Calculated properties

Q: What does r²SCAN give for Cu3Se2 [P-421m] (remark: the magnetic order is undecided)?
A: The largest site-resolved magnetic moment is 0.12 μB, the saturation magnetisation μ_0M_s is 0.07 T, the modulus of the electron spin polarization P(EF) is 25 % and the energy of the lowest non-ferromagnetic order relative to the ferromagnetic state is 2 meV per magnetic atom.

Q: What does r²SCAN give for iron platinum [R-3m]?
A: The largest site-resolved magnetic moment is 3.18 μB, the saturation magnetisation μ_0M_s is 1.40 T, the modulus of the electron spin polarization P(EF) is 59 % and the energy of the lowest non-ferromagnetic order relative to the ferromagnetic state is 39 meV per magnetic atom.
Experimentally, FePt (L1_0, P4/mmm) has a saturation magnetisation of 1.433 T (approximate). Experimentally, FePt (chemically ordered) has an ordered moment of 2.8 μB (for Fe, neutron diffraction).

Q: What does r²SCAN+rVV10 give for MgTi4Co5 [P4/mmm] (remark: the magnetic order is undecided)?
A: The largest site-resolved magnetic moment is 1.38 μB, the saturation magnetisation μ_0M_s is 0.28 T, the modulus of the electron spin polarization P(EF) is 52 % and the energy of the lowest non-ferromagnetic order relative to the ferromagnetic state is 2 meV per magnetic atom.

Task: estimate the r²SCAN result for hcp yttrium.
Answer: largest site-resolved magnetic moment 0.41 μB, saturation magnetisation μ_0M_s 0.24 T, modulus of the electron spin polarization P(EF) 7 % and energy of the lowest non-ferromagnetic order relative to the ferromagnetic state 6 meV per magnetic atom

Task: estimate the GGA-PBEsol result for In3IrSc4 [P4/mmm] (remark: the magnetic order is undecided).
Answer: largest site-resolved magnetic moment 0.28 μB, saturation magnetisation μ_0M_s 0.00 T, modulus of the electron spin polarization P(EF) 0.00 % and energy of the lowest non-ferromagnetic order relative to the ferromagnetic state -2 meV per magnetic atom

Q: What does r²SCAN give for Fe15Pt40Bi [P1]?
A: The largest site-resolved magnetic moment is 3.46 μB, the saturation magnetisation μ_0M_s is 0.88 T, the modulus of the electron spin polarization P(EF) is 52 % and the energy of the lowest non-ferromagnetic order relative to the ferromagnetic state is 25 meV per magnetic atom.

Task: estimate the r²SCAN+U+rVV10 result for VAgI3 [C2/m] (remark: the magnetic order is undecided).
Answer: largest site-resolved magnetic moment 2.72 μB, saturation magnetisation μ_0M_s 0.00 T and energy of the lowest non-ferromagnetic order relative to the ferromagnetic state 0.0 meV per magnetic atom

Q: What does r²SCAN+U give for YIG garnet?
A: The largest site-resolved magnetic moment is 3.98 μB, the saturation magnetisation μ_0M_s is 0.24 T and the energy of the lowest non-ferromagnetic order relative to the ferromagnetic state is -191 meV per magnetic atom.
In experiments on Y3Fe5O12 (Ia-3d), the ordered moment is 3.75 μB (garnet, for Fe, octahedral (a) site, polarized neutron diffraction) and the saturation magnetisation is 0.178 T (garnet, polycrystal, fully dense).

Q: What does r²SCAN give for Al2CuV [P4/mmm]?
A: The largest site-resolved magnetic moment is 1.41 μB, the saturation magnetisation μ_0M_s is 0.00 T, the modulus of the electron spin polarization P(EF) is 0.00 % and the energy of the lowest non-ferromagnetic order relative to the ferromagnetic state is -50 meV per magnetic atom.

Q: What does r²SCAN give for LiNiN [P4/mmm]?
A: The largest site-resolved magnetic moment is 0.66 μB, the saturation magnetisation μ_0M_s is 0.00 T, the modulus of the electron spin polarization P(EF) is 0.00 % and the energy of the lowest non-ferromagnetic order relative to the ferromagnetic state is -13 meV per magnetic atom.

Task: estimate the r²SCAN result for Ni8Ga [I4/mmm].
Answer: largest site-resolved magnetic moment 0.62 μB, saturation magnetisation μ_0M_s 0.50 T, modulus of the electron spin polarization P(EF) 61 % and energy of the lowest non-ferromagnetic order relative to the ferromagnetic state 30 meV per magnetic atom

Task: estimate the r²SCAN+rVV10 result for ScVGe [I4/mmm].
Answer: largest site-resolved magnetic moment 1.76 μB, saturation magnetisation μ_0M_s 0.00 T, modulus of the electron spin polarization P(EF) 0.00 % and energy of the lowest non-ferromagnetic order relative to the ferromagnetic state -142 meV per magnetic atom

Task: estimate the r²SCAN result for GdNiO3 [Pnma] (remark: the magnetic order is undecided).
Answer: largest site-resolved magnetic moment 6.86 μB, saturation magnetisation μ_0M_s 1.74 T and energy of the lowest non-ferromagnetic order relative to the ferromagnetic state 0.0 meV per magnetic atom
Experimentally, GdNiO3 (Pnma) has a saturation moment per atom of 1.5 μB (powder, in a saturating field, 2 K, magnetization to 14 T).

Q: What does r²SCAN+U give for BiNb8Mo7O32 [Fmmm]?
A: The largest site-resolved magnetic moment is 1.73 μB, the saturation magnetisation μ_0M_s is 0.06 T and the energy of the lowest non-ferromagnetic order relative to the ferromagnetic state is -67 meV per magnetic atom.

Q: What does r²SCAN+rVV10 give for NiGa2Te4 [P-3m1]?
A: The largest site-resolved magnetic moment is 1.09 μB, the saturation magnetisation μ_0M_s is 0.00 T and the energy of the lowest non-ferromagnetic order relative to the ferromagnetic state is -125 meV per magnetic atom.

Q: What does r²SCAN0 give for NiLa4Si5O18 [P1] (remark: the magnetic order is undecided)?
A: The largest site-resolved magnetic moment is 2.02 μB and the saturation magnetisation μ_0M_s is 0.06 T.

Task: estimate the r²SCAN+rVV10 result for MnSb2Se4 [R-3m].
Answer: largest site-resolved magnetic moment 4.39 μB, saturation magnetisation μ_0M_s 0.00 T and energy of the lowest non-ferromagnetic order relative to the ferromagnetic state -2 meV per magnetic atom

Q: What does r²SCAN give for trirutile iron(II) tantalate?
A: The largest site-resolved magnetic moment is 3.46 μB, the saturation magnetisation μ_0M_s is 0.00 T and the energy of the lowest non-ferromagnetic order relative to the ferromagnetic state is -3 meV per magnetic atom.
As measured, it has an ordered moment of 4.08 μB (for Fe).

Task: estimate the r²SCAN result for NiCa2TeO6 [P21/c].
Answer: largest site-resolved magnetic moment 1.65 μB, saturation magnetisation μ_0M_s 0.00 T and energy of the lowest non-ferromagnetic order relative to the ferromagnetic state -7 meV per magnetic atom

Task: estimate the r²SCAN0 result for Sr8Ba7KO16 [C2/m] (remark: the magnetic order is undecided).
Answer: largest site-resolved magnetic moment 0.24 μB and saturation magnetisation μ_0M_s 0.02 T

Q: What does r²SCAN give for In2Cu9Gd [P4/mbm]?
A: The largest site-resolved magnetic moment is 7.11 μB, the saturation magnetisation μ_0M_s is 0.50 T, the modulus of the electron spin polarization P(EF) is 3 % and the energy of the lowest non-ferromagnetic order relative to the ferromagnetic state is 4 meV per magnetic atom.

Task: estimate the r²SCAN result for Zr3La2Ge4 [Pnma].
Answer: largest site-resolved magnetic moment 0.42 μB, saturation magnetisation μ_0M_s 0.10 T and modulus of the electron spin polarization P(EF) 3 %

Q: What does r²SCANh give for Ca8Mg8ZrO32As7F8 [C2] (remark: the magnetic order is undecided)?
A: The largest site-resolved magnetic moment is 0.46 μB and the saturation magnetisation μ_0M_s is 0.01 T.

Q: What does r²SCAN0 give for Ca16LaZr15O48 [P-1] (remark: the magnetic order is undecided)?
A: The largest site-resolved magnetic moment is 0.41 μB and the saturation magnetisation μ_0M_s is 0.01 T.